Simulation summary

FrCrN$_2$ (#227), Mn$_{Cr}$ center, 1 of 8 replaced by DFT (r2SCAN) -> a 8.208 Å, average of the 4 shortest interatomic distances from the doping site 1.774 Å, atomic volume change ΔΩ/Ω$_0$ -0.411 %
In$_3$Ga$_3$AlSb$_7$ (#8), Cd$_{In}$ center (site 2 of 3), 1 of 9 replaced by DFT (r2SCAN) -> a 14.79 Å, b-axis lattice constant 4.447 Å, lattice constant c 13.44 Å, average of the 4 shortest interatomic distances from the doping site 2.794 Å, atomic volume change ΔΩ/Ω$_0$ -0.272 %
Sr2ScNbO6 (P21/c) by hybrid DFT (HSE06) -> a 5.687 Å, b-axis lattice constant 5.695 Å, lattice constant c 9.839 Å, crystal density 5.222 g/cc, mean NN distance 2.103 Å, cell angle beta (conventional cell) 125.3 ° [experiment: a = 5.705, b = 5.697 Å (295 K, neutron powder diffraction, on the paper's own axes)]
CsKZnSn (#11), Ge$_{Sn}$ center, 1 of 8 replaced by DFT (PBEsol) -> a 6.451 Å, b-axis lattice constant 6.380 Å, lattice constant c 7.685 Å, average of the 2 shortest interatomic distances from the doping site 2.395 Å, atomic volume change ΔΩ/Ω$_0$ -1.417 %
ZnInGa, (001) slab, ca. 12 Å thick, in the ordered crystal's own setting by DFT (PBEsol) -> a 3.986 Å, b-axis lattice constant 9.762 Å, mean NN distance 2.634 Å, height difference Δz between the highest and lowest atoms 10.37 Å
monocalcium aluminate (#11), Ag$_{Al}$ center (site 2 of 2), 1 of 8 replaced by hybrid DFT (HSE06) -> a 5.564 Å, b-axis lattice constant 3.976 Å, lattice constant c 6.985 Å, average of the 6 shortest interatomic distances from the doping site 2.073 Å, atomic volume change ΔΩ/Ω$_0$ 5.043 %
TaWN (#157) by DFT (r2SCAN) -> a 5.202 Å, lattice constant c 4.910 Å
YNbNi$_2$Sn$_2$ (#160) by DFT (r2SCAN) -> a 4.321 Å, lattice constant c 21.67 Å
Fe$_3$Co$_2$Pt$_4$Ni (#25) by DFT (PBEsol) -> a 2.650 Å, b-axis lattice constant 3.659 Å, lattice constant c 13.17 Å, crystal density 14.62 g/cc, mean NN distance 2.557 Å, smallest interatomic separation 2.420 Å
LiRuO$_2$ (#58) by DFT (r2SCAN) -> a 4.977 Å, b-axis lattice constant 5.089 Å, lattice constant c 2.748 Å, crystal density 6.681 g/cc, mean NN distance 2.052 Å, average distance from Li to its 6 nearest neighbors 2.060 Å
ordered CdS$_{0.25}$Te$_{0.75}$ (#38) by DFT (r2SCAN) -> a 4.516 Å, b-axis lattice constant 9.051 Å, lattice constant c 12.75 Å
Na$_2$HSI (#2) by hybrid DFT (HSE06) -> a 7.183 Å, b-axis lattice constant 4.528 Å, lattice constant c 7.878 Å